Formula	Space group	System	Method	Result	lab value
AgAlGeSe2S2	C2	-	MACE-MPA-0 (machine-learned potential)	speed of sound (shear waves, polycrystal) 1.954 km/s; Debye temperature derived from elastic moduli 223.8 K	-
Ag2CdSnS2Se2	Fmm2	-	r2SCAN-L	mean atomic volume 27 Å3/atom	-
ordered Sc0.75In0.25N	Pmmm	(010) biaxial strain, ε = -2.4%	DFT (PBEsol)	total energy per atom referenced to zero strain 18.89 meV/atom; average in-plane stress (σ_xx + σ_yy)/2 (tensile > 0) -11.54 GPa	-
rhombohedral antimony	-	(11-20) biaxial strain, ε = +1%	DFT (r2SCAN)	mean atomic volume 32 Å3/atom	unstrained Sb (R-3m): volume 30.14 Å³/atom (diffraction)
TiAl3-type VPd3	-	(001) biaxial strain, ε = -1%	HISS	density of states within about 0.2 eV of the Fermi energy 0.281 states/eV per atom; DOS spin polarization near E_F -28.74 %; maximum local spin moment 2.436 μ_B	-
Ba2CuO2Cl	R-3m	-	DFT (r2SCAN)	calculated VBM–CBM gap 2.6 eV	-
Pt3In4	Cmmm	-	hybrid DFT (HSE06)	calculated VBM–CBM gap 0.0 eV	-
BaCuGa3	I4mm	on the lattice of BaCuSn3	optPBE-vdW	density of states within about 0.2 eV of the Fermi energy 0.584 states/eV per atom	-